formula  space group  system  functional  remark  result  expt.
AuCuSn₂  C2/m, #12  -1% uniaxial strain along [001]  DFT (PBE)  doubtful  energy difference ΔE with respect to the unstrained lattice 0.901 meV/atom  -
FeCoGeSi  P2₁, #4  -  DFT (PBEsol)  -  maximum local spin moment 0.763 μB  -
Hf₂TiN₃  P2/m, #10  -  PW91  -  mean atomic volume 11 Å^3/atom  -
rock salt lanthanum arsenide  -  -3.6% biaxial strain in the (001) plane, other dimensions held  DFT (PBE)  -  min. optical phonon freq. at Γ (imag. as negative) 101.2 cm⁻¹  -
2H-YCuO₂  -  -  DFT (PBEsol)  -  low-frequency dielectric constant 11  -
arsenic selenide  -  freestanding sheet, +1.2% uniaxial strain along a shortest lattice vector  DFT-LDA  -  lateral strain ε_lat (in-plane) -0.519 %  -
Zr₃Al₃C₅  P6₃/mmc, #194  -  DFT (PBEsol)  -  mean atomic volume 12 Å^3/atom  -
face-centered cubic platinum  -  -  DFT (PBE)  -  mean atomic volume 16 Å^3/atom  volume = 15.08 Å³/atom (diffraction)